compound; symmetry; method; result; experimental value
Ga₂Sr₃P₄; Pnnm; HSE06; computed electronic band gap 1.2 eV; -
TiF2; Fm-3m; PBE; mean atomic volume 12 Å³/atom; volume 11.42 Å³/atom (diffraction)